Simulation summary

[HSE06] RhSbP (P2₁/c, No. 14): calculated least direct gap = 0.86 eV, calculated band gap with spin-orbit coupling = 0.72 eV
[r²SCAN+rVV10] PbBiTe₄ (P3̄m1, No. 164): calculated least direct gap = 0.64 eV
[HSE06] Mg₂NiS₂O₆F₈ (C2/m, No. 12): calculated least direct gap = 2.44 eV
[HSE06] SrCa₂O₃ (Immm, No. 71): calculated least direct gap = 5.16 eV, calculated band gap with spin-orbit coupling = 5.05 eV
[HSE06] Cd(NH3)2F2 (C2): calculated least direct gap = 6.35 eV
[HSE06] wurtzite MnO: calculated least direct gap = 1.99 eV
[HSE06] Lu₇CmMo₁₂O₄₈ (P1, No. 1): calculated least direct gap = 4.96 eV
[HSE06] KBiO(SO₄) (P1̄, No. 2): calculated least direct gap = 5.02 eV, calculated band gap with spin-orbit coupling = 4.51 eV
[HSE06] In₂AlP₃ (Cc, No. 9): calculated least direct gap = 2.21 eV, density = 4.07 g/cm³, energy above competing phases = 5 meV/atom
[PBE0] BaCaLaZnO₄F (Fmmm, No. 69): calculated least direct gap = 6.25 eV, density = 5.89 g/cm³, energy above competing phases = 56 meV/atom
[HSE06] ZrIrSb (F-43m): calculated least direct gap = 2.53 eV, calculated band gap with spin-orbit coupling = 1.91 eV [measured: smallest direct gap 1.9 eV (powder, diffuse reflectance), optical gap 1.9 eV (diffuse reflectance)]
[HSE06] rhombohedral BiAlO3 (R3c): calculated least direct gap = 4.14 eV